First-principles data

ZrO2 [P42/nmc]; PBE0; calculated energy band gap: 6.50 eV; vs measured: band gap = 5.8 eV (tetragonal)
xenotime-type LuPO$_{4}$; HSEsol; bulk modulus K: 166 GPa; vs measured: bulk modulus = 169.3 GPa (Hill average of elastic constants measured by Brillouin scattering)
D022 TaAl$_{3}$; DFT (r2SCAN); E$_{coh}$: 5.04 eV atom⁻¹; vs measured: cohesive energy = 4.79 eV per atom (DO22, derived from heat of formation)
Cs2SnI6 [Fm-3m]; PBE0; volume per atom: 47.3 Å3/atom; vs measured: volume = 43.67 Å³/atom (293 K, diffraction)
rocksalt EuO; MACE-MPA-0 (a learned potential that was trained on PBE), at its own relaxed structure and not DFT's; volume per atom: 16.4 Å3/atom; vs measured: volume = 17.01 Å³/atom (diffraction)
MoPt [Pmma]; vdW-DF3-opt2; formation energy: -0.35 eV atom⁻¹
B2 LuIr [Pm$\bar{3}$m, #221]; BEEF-vdW; volume per atom: 19.2 Å3/atom; vs measured: volume = 18.50 Å³/atom (diffraction)
Ni3 P1 [I$\bar{4}$, #82]; rVV10; unit-cell parameter a: 9.015 Å; lattice constant c: 4.406 Å; vs measured: a = 8.954, c = 4.386 Å (tI32)
Ce1 Cl1 O4 W1 [Pc, #7]; MS2; formation energy: -2.64 eV atom⁻¹
CaTiSiO5 [C2/c]; r2SCANh; calculated energy band gap: 4.41 eV
Ga2 Y1 [P6/mmm, #191]; vdW-DF-cx; volume per atom: 20.4 Å3/atom; vs measured: volume = 21.05 Å³/atom (diffraction)
TiOCl [Pmmn]; LAK; volume per atom: 17.4 Å3/atom; vs measured: volume = 17.06 Å³/atom (diffraction)
BaSm2Ti4O12 [Pm]; revPBE; formation energy: -3.04 eV atom⁻¹
Ru2 Si1 Ti1 [Fm$\bar{3}$m, #225]; DFT (r2SCAN); volume per atom: 13.3 Å3/atom
S3 Zr1 [P2$_{1}$/m, #11]; hybrid DFT (HSE06) (remark: the highest of several in any direction); longitudinal optical phonon frequency at the Γ point: 559 cm⁻¹
MnP-type NiSi [Pnma]; MS2; volume per atom: 11.8 Å3/atom; vs measured: volume = 12.09 Å³/atom (diffraction)
γ-Si$_{3}$N$_{4}$; OFR2; formation energy: -1.03 eV atom⁻¹; vs measured: formation enthalpy = -776 kJ/mol (powder, oxide melt drop solution calorimetry)
O21 Pb4 Se6 V2 [Fdd2, #43]; revPBE (remark: it relaxed far from the starting structure); unit-cell parameter a: 12.611 Å; b lattice parameter: 28.965 Å; lattice constant c: 14.396 Å; vs measured: a = 12.215, b = 25.029 Å (single crystal, 296 K, single-crystal X-ray diffraction, on the paper's own axes)
B1 Li1 O3 Sr1 [P2$_{1}$/c, #14]; B3LYP; formation energy: -2.92 eV atom⁻¹
In1 P1 S4 [I$\bar{4}$, #82], on the r2SCAN structure; G0W0@r2SCAN; calculated energy band gap: 3.98 eV; vs measured: band gap = 3.44 eV
wurtz-kesterite Li$_{2}$ZnSnSe$_{4}$, on the r2SCAN structure; G0W0@HSE06; calculated energy band gap: 3.30 eV; vs measured: band gap = 1.87 eV (monoclinic)
CaB4O7 [P21/c]; DFT (r2SCAN); unit-cell parameter a: 7.813 Å; b lattice parameter: 9.883 Å; lattice constant c: 14.396 Å
A15 Nb$_{3}$Au; BLYP; net spin moment: 0.00 Bohr magnetons per atom
C15 ZrCo$_{2}$ [Fd$\bar{3}$m, #227]; PBE0; spin magnetic moment μ$_{S}$ on the zirconium atom: 0.58 μ_B; spin magnetic moment μ$_{S}$ on the cobalt atom: 2.04 μ_B
Al1 Re2 [I4/mmm, #139]; r2SCANh; unit-cell parameter a: 2.990 Å; lattice constant c: 9.472 Å; vs measured: a = 2.98, c = 9.58 Å (powder)
CaGeO3 perovskite [Pnma]; PBE0; aggregate shear modulus: 117 GPa; Young's modulus (isotropic average): 295 GPa; isotropic Poisson's ratio: 0.257; C11: 346 GPa; C12: 131 GPa; C13: 114 GPa; vs measured: shear modulus = 109 GPa (perovskite, isotropic aggregate)
B1 Co2 [I4/mcm, #140]; revPBE; net spin moment: 0.73 Bohr magnetons per atom; vs measured: saturation moment per atom = 0.507 μB (Al2Cu type, bulk magnetic measurements)
filled skutterudite CeRu4Sb12; DFT (PBEsol); volume per atom: 23.3 Å3/atom
rhombohedral CsGeBr$_{3}$; DFT (PBEsol); volume per atom: 33.8 Å3/atom
F2 S3 Sn1 Sr2 [Pnma, #62]; r2SCAN0; volume per atom: 20.9 Å3/atom; vs measured: volume = 20.79 Å³/atom (diffraction)
Mn3 S12 Sb4 Sm2 [C2/m, #12]; r2SCAN+D3 (remark: D3 may have made this false); unit-cell parameter a: 19.826 Å; b lattice parameter: 3.846 Å; lattice constant c: 14.760 Å; lattice parameter β: 126.68 °
rocksalt EuS; DFT (LDA); volume per atom: 22.6 Å3/atom; vs measured: volume = 26.58 Å³/atom (diffraction)